alpha-NbO2 (I41/a): theory against experiment

### Volume
| source | value | notes |
|---|---|---|
| DFT (LDA) | 11.38 Å³/atom | calculated |
| r²SCAN+D3(BJ) | 11.68 Å³/atom | calculated |
| DFT (r2SCAN) | 11.76 Å³/atom | calculated |
| SevenNet-l3i5 (machine-learned potential) | 12.24 Å³/atom | calculated |
| hybrid DFT (HSE06) | 11.63 Å³/atom | calculated |
| CAM-B3LYP | 11.71 Å³/atom | calculated |
| DFT-PBEsol | 11.6 Å³/atom | calculated |
| r²SCAN+rVV10 | 11.68 Å³/atom | calculated |
| DFT-PBE | 11.96 Å³/atom | calculated |
| PBE0 | 11.64 Å³/atom | calculated |
| PET-OMATPES (a learned potential that was trained on r²SCAN), at its own relaxed structure and not DFT's | 12.09 Å³/atom | calculated |
| SCAN | 11.72 Å³/atom | calculated |
| BEEF-vdW | 12.09 Å³/atom | calculated |
| r²SCANh | 11.67 Å³/atom | calculated |
| measured | 11.68 Å³/atom | diffraction |
| measured | 11.71 Å³/atom | diffraction |
| measured | 11.69 Å³/atom | diffraction |

### Shear modulus
| source | value | notes |
|---|---|---|
| hybrid DFT (HSE06) | 99.71 GPa | calculated |
| HSE06+D3 | 100 GPa | calculated |
| MACE-MPA-0 (machine-learned potential) | 68.31 GPa | calculated |
| DFT (r2SCAN) | 91 GPa | calculated |
| r²SCANh | 97.7 GPa | calculated |
| B3LYP | 98.9 GPa | calculated |
| revPBE+D3 | 80.7 GPa | calculated |
| DFT (LDA) | 82.7 GPa | calculated |
| r²SCAN0 | 107 GPa | calculated |
| LAK | 89.6 GPa | calculated |
| DFT-PBEsol | 84.63 GPa | calculated |
| PBE0 | 101 GPa | calculated |
| DFT-PBE | 82 GPa | calculated |
| r²SCAN+D4 | 91.6 GPa | calculated |
| measured | 97.7 GPa | tetragonal, 298 K, Hill average from single-crystal constants, ultrasonic pulse |
| measured | 97.19 GPa | tetragonal, 296 K, Hill average from single-crystal constants, ultrasonic pulse |

### Static dielectric constant
| source | value | notes |
|---|---|---|
| DFT (LDA) | 55.9 | calculated |
| DFT (r2SCAN) | 30.9 | calculated |
| r²SCANh | 25.7 | calculated |
| revPBE | 36 | calculated |
| BLYP | 35.4 | calculated |
| revPBE+D3 | 40.9 | calculated |
| PBE0 | 23.6 | calculated |
| B3LYP | 24.4 | calculated |
| DFT-PBE | 40 | calculated |
| r²SCAN+D4 | 31.3 | calculated |
| r²SCAN+rVV10 | 31.8 | calculated |
| DFT-PBEsol | 51.6 | calculated |
| PBE+D3 | 43.1 | calculated |
| r²SCAN+D3 | 31.4 | calculated |
| measured | 17.5 | low-temperature tetragonal, along c, 298 K, IR reflectance oscillator fit |
| measured | 28 | low-temperature phase (distorted rutile), in the basal plane, 298 K, IR reflectance oscillator fit |

### C11
| source | value | notes |
|---|---|---|
| BEEF-vdW | 323 GPa | calculated |
| DFT-PBEsol | 372.4 GPa | calculated |
| revTPSS | 368 GPa | calculated |
| r²SCAN+rVV10 | 408 GPa | calculated |
| MACE-MPA-0 (machine-learned potential) | 319.8 GPa | calculated |
| B3LYP | 405 GPa | calculated |
| r²SCAN+D3 | 407 GPa | calculated |
| DFT (r2SCAN) | 395 GPa | calculated |
| vdW-DF2 | 329 GPa | calculated |
| PBE0 | 435 GPa | calculated |
| DFT-PBE | 341 GPa | calculated |
| DFT (LDA) | 355 GPa | calculated |
| LAK | 368 GPa | calculated |
| hybrid DFT (HSE06) | 430 GPa | calculated |
| measured | 433 GPa | single crystal, 293 K |